crystal, space group, system, functional, remark, formation energy [eV/atom], observed
magnesium mercury zinc telluride (Mg3HgZnTe5), R3m, -, GGA-PBEsol, -, -0.58, -
2H-SiC, P63mc, started as wurtzite, r²SCAN, -, -0.35, SiC (phase not stated): formation enthalpy -0.325 eV/atom (298 K)
MoCuCo, P21/m, -, HSE, doubtful: it includes the strain energy of another functional's geometry, 0.48, -
yttrium cobalt oxide (Y3CoO), P4/mbm, -, HSE, doubtful: it includes the strain energy of another functional's geometry, -1.09, -
Zn3Mn3Se2Te4, P3m1, -, SevenNet-0 (machine-learned potential), -, -0.35, -
LuVNO, P4/mmm, -, HSE, -, -2.24, -
Ga5AlP4Sb2, P3m1, -, GGA-PBEsol, -, -0.25, -
zirconium hafnium tantalum silicide (ZrHf2TaSi4), Pmmm, -, GGA-PBEsol, -, -0.49, -
Au2Cu3NiIn2 intermetallic, Amm2, -, r²SCAN, -, -0.04, -
Hf2FeCo3, P63/mmc, -, HSE, doubtful: it includes the strain energy of another functional's geometry, -0.23, -
manganese palladium nitride (MnPdN2), I-42d, -, AM05, doubtful: it includes the strain energy of another functional's geometry, -0.09, -
lead chromium fluoride (PbCrF4), C2/m, -, HSE, doubtful: it includes the strain energy of another functional's geometry, -2.61, -
Ta3Pt2 intermetallic, I4/mmm, -, MACE-MPA-0 (machine-learned potential), -, -0.51, -
SnSe2, Pa-3, -, HSE, doubtful: it includes the strain energy of another functional's geometry, -0.20, SnSe2 (P-3m1): formation enthalpy -124.7 kJ/mol (298 K)
cesium palladium mercury chloride (Cs2PdHg2Cl8), C2/m, -, WC, -, -1.39, -
Mo3Nb7, C2/m, -, HSE, -, -0.07, -
TaCo intermetallic, Pnma, -, rSCAN, doubtful: it includes the strain energy of another functional's geometry, -0.15, -
MgZnSe2, Aem2, -, GGA-PBEsol, doubtful: it relaxed to a cell whose proportions differ from the given one's by over 8%, -0.93, -
In5AlP4Sb2, P3m1, -, rVV10, -, -0.16, -
titanium ruthenium silicide (Ti2RuSi2), P4/mbm, -, revTPSS, doubtful: it includes the strain energy of another functional's geometry, -0.86, -
ordered HfS0.5Se1.5, P3m1, -, rev-vdW-DF2, -, -1.44, -
ordered MgSe0.125Te0.875, Pmm2, -, LDA, doubtful: it includes the strain energy of another functional's geometry, -0.88, -
Cu7Al intermetallic, Fm-3m, -, LDA, doubtful: it includes the strain energy of another functional's geometry, -0.09, -
ZnAs2, Pa-3, -, SCAN+rVV10, -, 0.13, ZnAs2 (P21/c): formation enthalpy -73.61 kJ/mol (emf of a molten-salt cell)